Calculated properties

Experimentally, Sc2S3 (Fddd) has a cohesive energy of 5.71 eV per atom (heats of formation). Experimentally, Sc2S3 (orthorhombic, Fddd) has a density of 2.91 g/cm³ (298 K).
Q: What does r2SCAN+rVV10 give for scandium sulfide (Sc2S3) in No. 8?
A: The calculated density is 2.94 g/cm3, the E_hull (compound itself excluded from the hull) is 45 meV atom⁻¹ and the cohesion energy is 5.70 eV per atom.

Task: estimate the r²SCAN result for silver indium phosphide (Ag48In15P) in No. 187.
Answer: net magnetization 0.00 μB per atom

Task: estimate the a learned potential, on a structure that the potential relaxed and DFT didn't result for Tm6Ni16Ga7 in Fm-3m.
Answer: volume after relaxation with a machine-learning interatomic potential instead of DFT 14.39 Å³/atom, E_f (MLIP energy and geometry, not DFT-relaxed) -0.583 eV per atom and MLIP energy above competing phases (MLIP-relaxed structure, no DFT relaxation) -9 meV atom⁻¹

Task: estimate the r²SCAN result for Th3As5S in No. 59.
Answer: shear modulus G 47 GPa and E-modulus 122 GPa

Q: What does r2SCAN+rVV10 give for ordered Sr0.5Ca0.5Bi3 in No. 225 (remark: with spin-orbit coupling)?
A: The E_hull (compound itself excluded from the hull) is 55 meV atom⁻¹.

Q: What does r2SCAN+rVV10 give for a (310) slab of Li-Ir-Bi compound LiIr4Bi12 in No. 204 (remark: perhaps lowered by a distortion)?
A: The surface energy γ is 0.96 J m⁻².

Experimentally, ZnCl2 (P21/c) has a density of 2.98 g/cm³ (γ, calculated from lattice parameters). Experimentally, ZnCl2 (phase not stated) has a cohesive energy of 2.67 eV per atom.
Q: What does r2SCAN+rVV10 give for monoclinic ZnCl2?
A: The calculated density is 3.16 g/cm3, the E_hull (compound itself excluded from the hull) is -737 meV atom⁻¹ and the cohesion energy is 2.86 eV per atom.

Q: What does r²SCAN give for ZnAl2GeN4 in Pmn21?
A: The volume is 10.9 Å³/atom.

Q: What does r2SCAN+rVV10 give for NaLiSbAsO6 in No. 146?
A: The formation energy from the elements is -1.78 eV per atom.

Q: What does r2SCAN+rVV10 give for Ti9Cd2Tl2Al2C5 in No. 160?
A: The net magnetization is 0.00 μB per atom.

Task: estimate the r²SCAN result for K8Sr8BiV7O32 in No. 1.
Answer: net magnetization 0.00 μB per atom

Task: estimate the r²SCAN result for a neutral V_O center in lithium praseodymium copper oxide (LiPr4CuO8) in No. 65 (O-rich).
Answer: formation energy 0.79 eV

Q: What does r²SCAN give for magnesium aluminum antimonide (MgAl4Sb5) in No. 82?
A: The net magnetization is 0.00 μB per atom.

Q: What does r2SCANh give for lithium praseodymium molybdenum oxide (LiPrMo2O8) in No. 13 (remark: 4f levels left out)?
A: The calculated Eg (direct) is 4.27 eV and the calculated SOC-corrected band gap is 4.25 eV.

Q: What does r²SCAN give for MnNi2Pt3 in P4/mmm?
A: The volume is 13.6 Å³/atom.

Task: estimate the r²SCAN result for HfZr2CN2 in No. 71.
Answer: formation energy from the elements -1.69 eV per atom

Q: What does r²SCAN give for KSiON in No. 64?
A: The shear modulus G is 28 GPa and the E-modulus is 70 GPa.

In experiments on Y2Si2O7 (C2/m), the density is 4.05 g/cm³ (keiviite, monoclinic, thortveitite group).
Task: estimate the r²SCAN result for β-Y2Si2O7.
Answer: calculated density 4.00 g/cm3, E_hull (compound itself excluded from the hull) -23 meV atom⁻¹ and cohesion energy 6.89 eV per atom

Q: What does r²SCAN give for barium iridium telluride (BaIrTe3) in No. 62?
A: The calculated density is 7.71 g/cm3, the E_hull (compound itself excluded from the hull) is 144 meV atom⁻¹, the cohesion energy is 4.11 eV per atom and the D(EF) is 0.59 per eV per atom.

Task: estimate the r²SCAN result for a (001) slab of lead platinum chloride (PbPtCl4) in No. 36 (remark: may be polar).
Answer: surface energy γ 0.14 J m⁻²

Q: What does r2SCAN+rVV10 give for Ta2FeCoGeSb(102) surface in No. 24 (no spin)?
A: The surface energy γ is 2.72 J m⁻².

Q: What does HSE give for AlSi2S in No. 164?
A: The calculated E_gap is 1.27 eV.

Q: What does r2SCAN+rVV10 give for niobium molybdenum technetium sulfide (Nb3Mo18Tc4S47) in No. 143 (remark: the magnetic order is undecided)?
A: The largest atomic magnetic moment is 2.74 Bohr magnetons, the magnetic polarization J is 0.03 T and the ferromagnetic stabilization energy relative to the lowest competing magnetic order is 0.0 meV per magnetic atom.

Task: estimate the r2SCAN+rVV10 result for Bi15AuO8F32 in No. 1.
Answer: volume 13.8 Å³/atom

Q: What does r2SCAN+rVV10 give for LiBaMgAlSiN4 in P42?
A: The formation energy from the elements is -1.17 eV per atom.

Q: What does r2SCAN, without spin-orbit coupling, over all directions give for Li2MgSiSe4 in I-4?
A: The effective mass of electrons is 0.91 m0.

Q: What does HSE give for InP3N6 in No. 122?
A: The calculated Eg (direct) is 4.62 eV and the calculated SOC-corrected band gap is 4.53 eV.

Task: estimate the r²SCAN result for tantalum indium boride (Ta4InB4) in No. 71.
Answer: net magnetization 0.00 μB per atom

Task: estimate the PET-MAD, on structures that it relaxed and DFT didn't result for the (010) surface of HgZn36Mn2PtTe40 in Pm (remark: on the HgZn2PtTe4 side of (010), nearest to Pt).
Answer: activation energy for dissociative chemisorption of H2(g) (ML potential energies and geometries) 0.38 eV and transition-state energy for H2 dissociation (MLIP energies and geometries) 0.38 eV

Task: estimate the BEEF-vdW against the same mixture relaxed again result for Cs5Ba4Nb4O16 in Cmmm (compare: mixture) (remark: relaxed again to a b axis 19% longer than its try's).
Answer: BEEF-vdW decomposition energy ΔEd (compound minus competing-phase mixture) 82 meV atom⁻¹

Task: estimate the the study of doping limits (r2SCAN, against HSE06's band edges) result for CuGa2O2(AsO4) in No. 15.
Answer: n-type pinning energy below the CBM 0.76 eV

Experiment gives Li3VO4 (Pmn21) a volume of 10.65 Å³/atom (diffraction).
Task: estimate the r2SCAN+U, at 300 K with vibrations result for lithium vanadium oxide (Li3VO4) in No. 215.
Answer: r2SCAN+U volume at 300 K including vibrational effects 10.69 Å³/atom